Calculated properties

formula  symmetry  system  experimental value  method  remark  result
Pt7Cu  Fm-3m  at p = 5 GPa  -  r2SCAN  -  density of states within about 0.2 eV of the Fermi energy 1.134 states/eV per atom
Co2Cu5  R-3m  -  -  optPBE-vdW  -  density of states within about 0.2 eV of the Fermi energy 0.489 states/eV per atom; spin polarization around the Fermi energy -36.26 %; maximum atom-resolved spin moment 1.612 μ_B
TmMn2Ge2  I4/mmm  -  ordered moment = 6.63 μB (polycrystal, for Tm, 2 K, neutron powder diffraction)  LDA (VWN)  -  density of states within about 0.2 eV of the Fermi energy 4.411 states/eV per atom; spin polarization around the Fermi energy 1.15 %; maximum atom-resolved spin moment 1.930 μ_B
Mn2SeTe  Pmmn  +3% biaxial strain in the (001) plane  -  PBEsol  not the ground state  density of states within about 0.2 eV of the Fermi energy 0.640 states/eV per atom; spin polarization around the Fermi energy -25.68 %; maximum atom-resolved spin moment 3.908 μ_B; E_strain 10.61 meV per atom; ⟨σ∥⟩ (tension positive) 3.007 GPa
Ta2B  I4/mcm  +4.5% biaxial strain in the (001) plane  -  rSCAN  -  density of states within about 0.2 eV of the Fermi energy 0.499 states/eV per atom
Ta6PdGa  Pm-3  -  -  r2SCAN  -  density of states within about 0.2 eV of the Fermi energy 1.349 states/eV per atom
VRh3  Pm-3m  -  -  MS-PBEl  -  density of states within about 0.2 eV of the Fermi energy 0.507 states/eV per atom; mean Fermi velocity ⟨vF⟩ 5.157 10⁵ m/s
Si2Te3 (silicon telluride)  P-31m  sheared by +0.75% between the [1-100] and [11-20] axes  -  HSE06  -  density of states within about 0.2 eV of the Fermi energy 0.315 states/eV per atom
TaVNi6  Pmm2  -  -  rSCAN  -  density of states within about 0.2 eV of the Fermi energy 0.725 states/eV per atom
RuMoN2  R-3m  lattice fixed to that of TiMoN2  -  LDA  -  density of states within about 0.2 eV of the Fermi energy 0.961 states/eV per atom; mean Fermi velocity ⟨vF⟩ 3.201 10⁵ m/s
PbVNO2  P4/mmm  -  -  rSCAN  -  density of states within about 0.2 eV of the Fermi energy 0.274 states/eV per atom
Sb  Pm-3m  -  -  PBEsol+SOC  -  density of states within about 0.2 eV of the Fermi energy 0.513 states/eV per atom; mean Fermi velocity ⟨vF⟩ 15.01 10⁵ m/s
HfTa6Nb2  P-3m1  -  -  WC  -  density of states within about 0.2 eV of the Fermi energy 1.361 states/eV per atom
Cu2GeS3 (copper germanium sulfide)  Imm2  (001) in-plane biaxial strain of +1.5%  -  PBEsol+D3(BJ)  -  density of states within about 0.2 eV of the Fermi energy 0.107 states/eV per atom
BaGe2 (barium digermanide)  P-3m1  lattice fixed to that of BaSi2  -  SG4  -  density of states within about 0.2 eV of the Fermi energy 0.184 states/eV per atom; mean Fermi velocity ⟨vF⟩ 5.430 10⁵ m/s
Fe3Ge  Fm-3m  +2% biaxial strain in the (110) plane  unstrained Fe3Ge (Pm-3m): ordered moment = 2.2 μB (for Fe, magnetization and Mossbauer spectroscopy)  LDA  -  density of states within about 0.2 eV of the Fermi energy 0.810 states/eV per atom; mean Fermi velocity ⟨vF⟩ 2.745 10⁵ m/s; spin polarization around the Fermi energy -23.54 %; maximum atom-resolved spin moment 2.550 μ_B